First-principles data

With v2-sregTM, we obtain for BeMg3Te3S [Cm, #8] a calculated E_gap of 2.3 eV.

Calculations on Ti2AgAu5 [Cmmm] with HSE06 yield a calculated E_gap of 0.0 eV.

Calculations on CaF2 [Fm-3m] with sX-LDA yield a calculated E_gap of 9.4 eV. As measured, it has a band gap of 12.0 eV (approximate value).

Calculations on ordered GaTe0.5Se0.5 [R3m, #160] with HSE03 yield a calculated E_gap of 1.2 eV. As measured, GaTe0.5Se0.5 (alloy, monoclinic, C2/m) has a band gap of 1.8 eV (nanostructure, photoluminescence).

Calculations on Sc3Au2Cu [P4/mmm, #123] with PBEsol yield a calculated E_gap of 0.0 eV.

Calculations on MnBi2 [Pnnm, #58] (constrained to the MnSb2 lattice) with optB86b-vdW yield a calculated E_gap of 0.0 eV.

Calculations on KAg3HfSe4 [P-43m, #215] with evGW@r2SCAN yield a calculated E_gap of 2.5 eV.

Calculations on Ti7Au [P4/mmm, #123] with mBEEF yield a calculated E_gap of 0.0 eV.